Simulation summary

formula & space group & case & method & remark & result & measured \\
\hline
rhombohedral zinc tin trioxide & No. 155 & (0001) biaxial strain, ε = -1% & HSE06@PBE & - & computed E_g (direct) 3.112 eV & unstrained ZnSnO3 (R-3): optical gap = 3.7 eV (at an unstated temperature, by optical absorption) \\
trigonal WMoS2Te2 & No. 156 & (0001) biaxial strain, ε = +3% & PET-OMat-S+D3(BJ) (machine-learned potential) & - & frequency of the lowest Γ-point optical mode (negative values denote imaginary frequencies) 26.16 1/cm & - \\
orthorhombic barium diiodide & - & (001) biaxial strain, ε = +3% & PBE & - & first-shell I bond distance (max.) 3.716 angstrom; strain along the (001) plane normal -2.255 % & - \\
Al3As2Sb & P3m1 & +0.5% biaxial strain in the (10-10) plane & r²SCAN+rVV10 & - & hole effective mass (harmonic mean over directions) 0.257 m0; strain-induced change in total energy 0.520 meV/atom; average in-plane stress (tensile positive) 0.697 GPa & - \\
hexagonal Sn3P4 & No. 176 & - & PBEsol & without LO-TO splitting & top zone-centre optical mode 373 1/cm & - \\
monoclinic In7AlP7As & No. 6 & (001) biaxial strain, ε = +1.5% & r2SCAN & - & V/N 25.9 Å^3/atom & - \\
TiMo & Cmmm & -0.5% uniaxial strain along [010] & SCAN & - & density of states within about 0.2 eV of the Fermi energy 1.155 states/eV per atom; average Fermi velocity 4.474 10⁵ m/s & - \\
orthorhombic TiHf2NbO8 & No. 65 & - & WC & - & largest local spin magnetic moment μ_spin 0.461 μ_B & - \\
trigonal HfZrAlN3 & No. 156 & - & r2SCAN & - & density of states within about 0.4 eV of the Fermi energy 0.163 states/eV per atom & - \\
cubic Ti3Sn & No. 221 & - & PBEsol & - & V/N 17.4 Å^3/atom & - \\
monoclinic ordered Sn0.75Si0.25O2 & No. 10 & - & SevenNet-l3i5 (machine-learned potential) & - & formation energy -1.79 eV atom⁻¹ & - \\
cubic zirconium oxide sulfide & No. 216 & - & PBEsol & - & hole effective mass (harmonic mean over directions) 0.571 m0 & - \\
tetragonal GdPt2Sn2 & No. 129 & - & PBE+U & - & cell parameter a 4.523 angstrom; lattice constant c 11.00 angstrom & - \\
trigonal InBP2 & No. 156 & in the unit cell of GaBP2 & PBE+D3 & - & density of states within about 0.2 eV of the Fermi energy 0.154 states/eV per atom; average Fermi velocity 3.386 10⁵ m/s & - \\
WO3 & Pm-3m & - & r2SCAN & without LO-TO splitting & top zone-centre optical mode 588 1/cm & - \\
GaBNP & P-6m2 & -2.4% biaxial strain in the (0001) plane & CHGNet 0.3.0+D3(BJ) (machine-learned potential) & - & V/N 14.7 Å^3/atom & - \\
monoclinic TiMoN2 & No. 9 & (100) biaxial strain, ε = -0.75% & PBEsol & - & V/N 9.6 Å^3/atom & - \\
monoclinic AuCu2Sn3 & No. 8 & (001) biaxial strain, ε = +1.5% & r2SCAN & - & density of states within about 0.4 eV of the Fermi energy 0.350 states/eV per atom; strain-induced change in total energy 3.523 meV/atom; average in-plane stress (tensile positive) 1.852 GPa & - \\
orthorhombic Sc3InAlN5 & No. 44 & (001) biaxial strain, ε = -0.75% & PBE & - & cell parameter a 3.143 angstrom; b lattice parameter 4.488 angstrom; lattice constant c 15.82 angstrom; density 5.159 g/cm3; average distance from each atom to its closest neighbor 2.175 angstrom; minimum first-shell coordination distance d_min of In 2.250 angstrom & - \\
Sn2Sb2Te5 & P1 & - & PBEsol & - & computed energy band gap 0.00 eV & - \\
LiGaCl4 & C2/m & +3% uniaxial strain along [010] & PET-OMat-S+D3(BJ) (machine-learned potential) & - & V/N 21.4 Å^3/atom & - \\
trigonal HfCrTiN3 & No. 156 & - & MACE-MPA-0 (machine-learned potential) & not the ground state & C44 122.6 GPa; ν_H 0.296; longitudinal acoustic velocity (polycrystalline average) 6.640 km s⁻¹; transverse acoustic velocity v_T in polycrystalline form 3.573 km s⁻¹; Debye temperature Θ_D from the average sound velocity 555.5 K & - \\
monoclinic YLuSi2O7 & No. 5 & (001) biaxial strain, ε = -1.6% & PBE & doubtful & hole effective mass (harmonic mean over directions) 2.829 m0 & - \\
rhombohedral InAlO3 & No. 160 & - & r²SCAN+rVV10 & - & electron effective mass 0.29 m0 & - \\